Benchmark for ErAuSn (F-43m)

Volume
- calculated, CHGNet 0.3.0 (machine-learned potential): 25.12 Å³/atom
- calculated, PBE: 25.94 Å³/atom
- lab: 24.02 Å³/atom (diffraction)

Lattice constant a
- calculated, PBE: 6.777 Å
- lab: 6.606 Å (diffraction)